At the Stillinger-Weber (force field) level, monoclinic Cd2SSe (Cm) ((100)-plane biaxial strain: +1%) shows an energy relative to the unstrained cell of 1.845 meV/atom and a mean in-plane stress, positive in tension of 1.118 GPa.

According to PBE+D3(BJ), trigonal In3GaSe4 (P3m1) ((0001)-plane biaxial strain: -1%) has a volume of 27.8 Å³ per atom.

At the DFT (PBE) level, ScTaC2 (P63/mmc) (+1% biaxial strain in the (11-20) plane) shows a volume of 11.9 Å³ per atom.

According to PET-OMAD-S (machine-learned potential), HfTa5C6 (P-3m1) (remark: without LO-TO splitting) has a highest zone-center phonon frequency of 700 cm⁻¹.

At the DFT (PBE) level, hexagonal MoVN2 (P-6m2) (cell parameters taken from MoNbN2) shows a density of states within about 0.2 eV of the Fermi level of 0.515 states/eV per atom and a mean Fermi velocity of 3.021 10⁵ m/s.

At the DFT (PBEsol) level, ScAlN2 (P3m1) (on the lattice of InAlN2) shows a hole mass (harmonic mean over directions) of 2.739 m_e.

According to DFT (PBE), trigonal Al2NP (P3m1) has a formation energy of -0.69 eV per atom.

At the DFT (PBE) level, α-titanium aluminum carbide 312 (remark: doubtful: it includes the strain energy of another functional's geometry) shows a formation energy of -0.82 eV per atom.

At the SevenNet-0 (machine-learned potential) level, rhombohedral BFO ((0001)-plane biaxial strain: +1.5%) shows a volume of 13.2 Å³ per atom. As measured, unstrained BiFeO3 (R3c) has a volume of 12.46 Å³/atom (298 K, diffraction).

At the revTPSS level, hcp magnesium metal (P6_3/mmc) (at 1.5 GPa) (remark: doubtful) shows a density of states within about 0.2 eV of the Fermi level of 0.360 states/eV per atom.

At the PET-OMat-S (machine-learned potential) level, trigonal InAl4BN6 (P3m1) shows a volume of 10.7 Å³ per atom.

At the r2SCAN meta-GGA level, tetragonal Ge2HfTiO6 (I4mm) (at 6 GPa) shows a mean electron effective mass of 0.43 electron masses.

At the DFT (PBEsol) level, cotunnite-type calcium fluoride shows a density of 3.538 g/cm³, a mean distance to the nearest neighbour of 2.303 Å, a lattice constant a of 5.908 Å, a lattice constant b of 3.564 Å, a lattice constant c of 6.959 Å and a mean distance from the Ca site to its 7 nearest neighbours of 2.337 Å. In experiments on it, a = 6.018, b = 3.614, c = 7.023 Å (single crystal, single-crystal X-ray diffraction, on the paper's own axes). In experiments on CaF2 (cubic, Fm-3m), the density is 3.18 g/cm³ (293 K).

According to r2SCAN meta-GGA, cubic perovskite sodium tantalum oxide has a calculated band gap of 2.76 eV. In experiments on NaTaO3 (phase not stated), the band gap is 4.0 eV (powder, NiO-loaded photocatalyst).

According to HSE03, tetragonal SrZn2PAs (P4mm) has a calculated smallest direct gap of 0.884 eV.

According to DFT (PBE), Cu2SeTe (P-6m2) (-1.6% uniaxial strain along [0001]) has a calculated band gap of 0.00 eV.